C2H7Cl2MnNO2 (C2/c): calculated and measured properties

Volume
- lab: 11.58 Å³/atom (293 K, diffraction)
- calculated, r2SCAN+U+rVV10: 11.1 Å³/atom